Calculated properties

Q: What does PBE+D3(BJ) give for NbReS4 (P-6m2)?
A: The crystal density is 6.354 g/cc, the average nearest-neighbor distance is 2.425 Å, the a-axis length is 3.256 Å, the lattice parameter c is 11.60 Å and the mean Nb-site bond distance (CN = 6) is 2.455 Å.

When ZnTe (P63mc) is measured, a = 4.31, c = 7.09 Å (hexagonal high-temperature form, high-temperature form, above 430 C). When ZnTe (F-43m) is measured, the density is 5.65 g/cm³.
Task: estimate the GGA-PBE result for wurtzite ZnTe (P63mc).
Answer: crystal density 5.472 g/cc, average nearest-neighbor distance 2.668 Å, a-axis length 4.348 Å, lattice parameter c 7.154 Å and mean Te-site bond distance (CN = 4) 2.669 Å

Q: What does GGA-PBE give for Mo2CoNi (Pmmm)?
A: The crystal density is 9.869 g/cc, the average nearest-neighbor distance is 2.617 Å, the a-axis length is 2.639 Å, the lattice constant b is 3.742 Å, the lattice parameter c is 5.273 Å and the mean Mo-site bond distance (CN = 14) is 2.793 Å.

Q: What does GGA-PBEsol give for ordered SnS0.5Se0.5 (Pmm2)?
A: The crystal density is 5.743 g/cc, the average nearest-neighbor distance is 2.854 Å, the a-axis length is 4.127 Å, the lattice constant b is 5.858 Å, the lattice parameter c is 4.167 Å and the mean Sn-site bond distance (CN = 6) is 2.933 Å.

Task: estimate the r²SCAN result for MgB2Si2 (Pnnm).
Answer: crystal density 2.469 g/cc, average nearest-neighbor distance 2.087 Å, a-axis length 5.631 Å, lattice constant b 7.175 Å, lattice parameter c 3.399 Å and mean Si-site bond distance (CN = 3) 1.984 Å

In the lab, Mg (P63/mmc) shows a density of 1.74 g/cm³ (cast) and a = 3.2 Å (hcp).
Q: What does GGA-PBE give for hcp Mg?
A: The crystal density is 1.766 g/cc, the average nearest-neighbor distance is 3.162 Å, the a-axis length is 3.209 Å, the lattice parameter c is 5.124 Å and the mean Mg-site bond distance (CN = 12) is 3.185 Å.

In experiments on RbAgF3 (I4/mcm), a = 6.335, c = 8.44 Å (powder, X-ray diffraction).
Task: estimate the GGA-PBE result for RbAgF3 (I4/mcm).
Answer: crystal density 4.774 g/cc, average nearest-neighbor distance 2.349 Å, a-axis length 6.291 Å, lattice parameter c 8.800 Å and mean Rb-site bond distance (CN = 12) 3.135 Å

Task: estimate the GGA-PBE result for Mg2Hg3SeTe4 (R3m).
Answer: crystal density 5.957 g/cc, average nearest-neighbor distance 2.781 Å, a-axis length 4.625 Å, lattice parameter c 55.97 Å and mean Hg-site bond distance (CN = 4) 2.844 Å

Q: What does GGA-PBEsol give for MnCoPtNi (Pmmm)?
A: The crystal density is 12.87 g/cc, the average nearest-neighbor distance is 2.543 Å, the a-axis length is 3.582 Å, the lattice constant b is 3.610 Å, the lattice parameter c is 3.669 Å and the mean Mn-site bond distance (CN = 12) is 2.560 Å.

Q: What does GGA-PBEsol give for γ′-Co3Al?
A: The crystal density is 7.714 g/cc, the average nearest-neighbor distance is 2.494 Å, the a-axis length is 3.527 Å and the mean Co-site bond distance (CN = 12) is 2.494 Å.

Q: What does GGA-PBE give for Pb4MgSe3Te2 (R3m)?
A: The crystal density is 7.388 g/cc, the average nearest-neighbor distance is 3.080 Å, the a-axis length is 4.389 Å, the lattice parameter c is 54.38 Å and the mean Mg-site bond distance (CN = 6) is 2.899 Å.

Experiment gives CuAlO2 (R-3m) a density of 5.104 g/cm³ (rhombohedral, X-ray) and a = 2.86, c = 16.94 Å (3-layer polytype, powder).
Q: What does GGA-PBE give for delafossite CuAlO2 (R-3m)?
A: The crystal density is 4.957 g/cc, the average nearest-neighbor distance is 1.895 Å, the a-axis length is 2.882 Å, the lattice parameter c is 17.12 Å and the shortest interatomic distance involving Cu is 1.884 Å.